DFT results

formula & space group & system & functional & remark & calculated bandgap [eV] & measured \\
\hline
lead(II) bromide (PbBr$_2$) & #64 & - & HSE06@PBE & doubtful: a label or description may not fit the structure that was computed & 3.27 & PbBr2 (Pnma): band gap = 4.1 eV (8 K, two-photon excitation spectroscopy) \\
2H-tungsten disulfide & #194 & two-dimensional crystal, layer number N = 1 & GLLB-SC & - & 2.46 & WS2 (P63/mmc): band gap = 2.73 eV (monolayer, two-photon absorption) \\
zinc thioaluminate (ZnAl$_2$S$_4$) & #160 & two-dimensional crystal, number of layers: 2 & rVV10 & - & 0.00 & bulk ZnAl2S4 (layered hexagonal): band gap = 4.36 eV \\
Sn2SSe3 & P-3m1 & - & HSE06 & - & 1.19 & - \\
magnesium oxide (MgO) & - & (110)-oriented surface, film thickness 7.5 Å & PBE & - & 1.88 & bulk MgO (rocksalt, Fm-3m): band gap = 7.77 eV (300 K) \\
Al$_3$O$_6$Sc & #164 & - & PBE & - & 4.09 & - \\
Hg$_4$Te$_5$Zn & #44 & (100)-oriented surface, film thickness 6.7 Å & PBE & - & 0.99 & - \\
wurtzite CdTe & P63mc & - & HSE06@PBE & - & 1.62 & CdTe (P63mc): band gap = 1.47 eV (film, UV-Vis absorption) \\
δ-gallium selenide & #186 & two-dimensional crystal, layer number N = 1 & r2SCAN+D3(BJ) & - & 2.52 & GaSe (P63mc): band gap = 2.3 eV (film, 3 layers, 77 K, scanning tunnelling spectroscopy) \\
CaMgTe$_2$ & #156 & - & PBEsol & - & 2.27 & - \\
CsCl & Pm-3m & (110) surface, 16.8 Å film & LDA & - & 4.58 & bulk CsCl (CsCl type, Pm-3m): band gap = 8.3 eV (mostly low-temperature values) \\
BrCd$_2$ClH$_2$O$_2$ & #156 & - & PBEsol & - & 1.59 & - \\
C$_3$Si$_5$ & #215 & - & HSE06 & - & 0.00 & - \\
NbO$_5$V & #12 & - & HSE06 & - & 2.25 & - \\
silver (Ag) & - & (111)-oriented surface, film thickness 11.7 Å & SCC-DFTB (tight binding) & - & 0.00 & bulk Ag (Fm-3m): band gap = 0 eV (a metal, no gap) \\
silver chloride (AgCl) & - & film with its surfaces parallel to the (001) planes, around 11 Å in thickness & vdW-DF-cx & - & 1.03 & - \\
Cr$_2$Li$_3$NaO$_8$ & #12 & - & PBEsol & - & 2.50 & - \\
4H-tin disulfide & - & two-dimensional crystal, number of layers: 3 & HSE06@PBE & - & 2.15 & bulk SnS2 (4-layer polytype, P63mc): band gap = 2.22 eV (optical absorption) \\
Al$_{12}$Nb & #204 & (001)-oriented surface, film thickness 11.4 Å & PBEsol & - & 0.00 & - \\
CoNiSi2 & P21 & (001) surface, 4.5 Å film & r2SCAN & - & 0.00 & - \\
C$_2$GaMgSc & #115 & - & HSEsol & - & 1.25 & - \\
wurtzite zinc sulphide & #186 & (11$\bar{2}$0)-oriented surface, film thickness 7.6 Å & HSE06 & - & 3.98 & bulk ZnS (2H, P63mc): band gap = 3.91 eV (2 K, gap at Gamma) \\
B$_2$NP & #160 & (11$\bar{2}$0)-oriented surface, film thickness 8.6 Å & PBEsol & - & 0.20 & - \\
1T-tin diselenide & #164 & two-dimensional crystal, number of layers: 2 & PBE+D3 & - & 0.68 & bulk SnSe2 (P-3m1): band gap = 1.02 eV \\
baddeleyite-type hafnia & - & (001)-oriented surface, film thickness 10.3 Å & PBEsol & - & 3.75 & bulk HfO2 (monoclinic, P21/c): band gap = 5.7 eV \\
CGe$_4$Si$_3$ & #156 & (11$\bar{2}$0)-oriented surface, film thickness 5.6 Å & PBEsol & - & 0.00 & - \\
MoW & #47 & (001)-oriented surface, film thickness 15.6 Å & PBE & - & 0.00 & - \\
BiSb$_5$Te$_9$ & #8 & two-dimensional crystal, number of layers: 2 & PBE+D3(BJ) & - & 0.40 & - \\
GeN$_2$OSi & #4 & - & LDA & - & 3.96 & - \\
zinc zirconate (ZnZrO$_3$) & #12 & - & PBEsol & - & 3.27 & - \\
arsenic tritelluride (As$_2$Te$_3$) & #12 & two-dimensional crystal, number of layers: 3 & PBE+D3(BJ) & - & 0.53 & bulk As2Te3 (C2/m): band gap = 1.0 eV (298 K) \\
Si2GeN4 & P21/m & (010) surface, 4.4 Å film & PBE & - & 0.73 & - \\